When CsCuCoS2(100) surface in I-4m2, #119 (7.7 Å thick film) is calculated with DFT (PBEsol), the density of states within about 0.2 eV of the Fermi level is 0.653 states/eV per atom and the largest spin moment on one atom is 1.871 μB.
We ran MACE-MPA-0 (machine-learned potential) on Ta2MnOs in P4/mmm, #123 and found that its volume is 15 Å³ per atom.
When InAl3P3Sb in Pm, #6 is calculated with DFT (r2SCAN), the volume is 24 Å³ per atom.
When mercury incorporated on the aluminum sublattice (HgAl) (site 2 of 2) in Ga2AlN3 in Pm, #6 (site fraction 1/8) is calculated with SG4, the calculated widest gap near the Fermi level is 1.830 eV and the calculated gap between filled and empty levels is 0.000 eV. Experiment gives Ga2AlN3 (alloy, P63mc) a band gap of 4.09 eV (film, photoluminescence peak).